{"formula": "La₂RuTe", "sg": "R3̄m", "xc": "r2SCAN meta-GGA", "remark": "without LO-TO splitting", "highest phonon wavenumber at q = 0 (without LO–TO splitting) [cm^-1]": 145}
{"formula": "ScIn₂GaN₄", "sg": "C2/m", "case": "-1.5% biaxial strain in the (010) plane", "xc": "r2SCAN meta-GGA", "remark": "without LO-TO splitting", "highest phonon wavenumber at q = 0 (without LO–TO splitting) [cm^-1]": 638}
{"formula": "Br₃F", "sg": "Cmc2₁", "case": "at 6 GPa", "xc": "HSE06+D3", "remark": "without LO-TO splitting", "highest phonon wavenumber at q = 0 (without LO–TO splitting) [cm^-1]": 443}
{"formula": "rhombohedral graphite (carbon)", "case": "at 1.5 GPa", "xc": "r2SCAN+rVV10", "remark": "doubtful: the k-mesh, or the interpolation on it, may be too coarse; without LO-TO splitting", "highest phonon wavenumber at q = 0 (without LO–TO splitting) [cm^-1]": 1599, "experiment": "C (diamond, Fd-3m) at ambient pressure: highest zone-centre phonon 1332 cm⁻¹ (single crystal, Raman)"}
{"formula": "InGa2AlO6", "sg": "R-3", "xc": "PET-OMat-S+D3(BJ) (machine-learned potential)", "remark": "without LO-TO splitting", "highest phonon wavenumber at q = 0 (without LO–TO splitting) [cm^-1]": 673}
{"formula": "Pb₂MgSnS₄", "sg": "P2/m", "case": "on the lattice of Pb2MgSnSe4", "xc": "GGA-PBEsol", "remark": "without LO-TO splitting", "highest phonon wavenumber at q = 0 (without LO–TO splitting) [cm^-1]": 216}
{"formula": "Ba₂CrO₄", "sg": "I4/mmm", "xc": "GGA-PBEsol", "remark": "without LO-TO splitting", "highest phonon wavenumber at q = 0 (without LO–TO splitting) [cm^-1]": 481}
{"formula": "NaAgC2", "sg": "P4/mmm", "xc": "GGA-PBEsol", "remark": "without LO-TO splitting", "highest phonon wavenumber at q = 0 (without LO–TO splitting) [cm^-1]": 1985, "experiment": "highest zone-centre phonon 1965 cm⁻¹ (powder, Raman)"}
{"formula": "NbPt", "sg": "P2/m", "xc": "HSE06 hybrid DFT", "remark": "without LO-TO splitting", "highest phonon wavenumber at q = 0 (without LO–TO splitting) [cm^-1]": 230}
{"formula": "SrAuAl₃", "sg": "I4mm", "xc": "GGA-PBEsol", "remark": "without LO-TO splitting", "highest phonon wavenumber at q = 0 (without LO–TO splitting) [cm^-1]": 318}
{"formula": "Ca₂PtO₄", "sg": "Cmmm", "xc": "SevenNet-l3i5 (machine-learned potential)", "remark": "without LO-TO splitting", "highest phonon wavenumber at q = 0 (without LO–TO splitting) [cm^-1]": 492}
{"formula": "Hg₃Cd₅S₅Se₃", "sg": "P3m1", "xc": "r2SCAN meta-GGA", "remark": "without LO-TO splitting", "highest phonon wavenumber at q = 0 (without LO–TO splitting) [cm^-1]": 287}